Calculated properties

1. Sc2CuAgS4 in #82: GGA-PBEsol computed direct gap Eg,dir 1.576 eV
2. ordered Sn0.5Ge0.5Si2N4 in #6, -3% (001) biaxial strain: GGA-PBE computed direct gap Eg,dir 2.615 eV
3. WSeTe in P-6m2: DFT-LDA computed direct gap Eg,dir 0.649 eV
4. 4H-SiC, +1% (10-10) biaxial strain: SCAN computed direct gap Eg,dir 3.713 eV; vs experimental value: unstrained SiC (cubic, F-43m): smallest direct gap 6.0 eV (300 K)
5. wurtzite GaN, +2.4% (0001) biaxial strain: DFT-LDA computed direct gap Eg,dir 1.415 eV; vs experimental value: unstrained GaN (wurtzite, P63mc): band gap 3.3 eV
6. cubic CsPbF3 in Pm-3m, +0.75% biaxial strain in the (001) plane: HSE06@PBE computed direct gap Eg,dir 3.697 eV
7. ordered Zn0.5Hg0.5S in #115, uniaxial strain ∥ [100]: -0.75%: GW (G₀W₀@PBE) computed direct gap Eg,dir 1.128 eV
8. 2H-CuYO2 in #194, at 9 GPa: HSE computed direct gap Eg,dir 4.276 eV
9. zincblende Si0.5Ge0.5: GW (G₀W₀@PBE) computed direct gap Eg,dir 1.903 eV
10. GaTlO2 in #227, at 5 GPa: GGA-PBEsol computed direct gap Eg,dir 2.318 eV
11. WHfO5 in #31: revTPSS computed direct gap Eg,dir 1.023 eV
12. Al2Ga3BN6 in #8: rSCAN computed direct gap Eg,dir 3.613 eV
13. ordered GaP0.5As0.5 in #156, +2.4% biaxial strain in (0001), no Poisson relaxation: GGA-PBE computed direct gap Eg,dir 0.601 eV; vs experimental value: GaP0.5As0.5 (alloy, F-43m): smallest direct gap 2.04 eV (polycrystal, 1e+17 carriers per cm³, 300 K, electroreflectance)
14. TiSe2O6 in #14, -0.8% (001) biaxial strain: PBE0 computed direct gap Eg,dir 4.675 eV
15. paraelectric NbLiO3: PBE0@PBE computed direct gap Eg,dir 5.262 eV; vs experimental value: NbLiO3 (R3c): smallest direct gap 4.12 eV (optical absorption)
16. SnSrS3 in #62, uniaxial strain ∥ [100]: +1.5%: HSEsol (remark: doubtful: the step to a band edge, which was taken from another method's bands, may not hold here) computed direct gap Eg,dir 1.881 eV
17. RuSe2 in Pnnm: HSEsol computed direct gap Eg,dir 1.896 eV
18. antifluorite Li2O, at 6 GPa: HSE06@PBE computed direct gap Eg,dir 7.631 eV
19. ordered Al2S1.5Se1.5 in #10, uniaxial strain ∥ [100]: +1.5%: HSE06@PBE computed direct gap Eg,dir 1.420 eV
20. Ge3Si5 in Pm, -2.4% uniaxial strain along [100], other dimensions held: GGA-PBE (remark: doubtful: the gap is so narrow that the bands may be crossed or inverted) computed direct gap Eg,dir 0.075 eV
21. ScYBi2O6 in #156: vdW-DF computed direct gap Eg,dir 2.051 eV
22. PtHfS4 in #10: optB88-vdW computed direct gap Eg,dir 0.960 eV
23. Cu2HOI in #62: GGA-PBEsol computed direct gap Eg,dir 0.546 eV
24. ordered Cd0.5Hg0.5S in #8, uniaxial strain ∥ [100]: +0.5%: r²SCAN computed direct gap Eg,dir 0.639 eV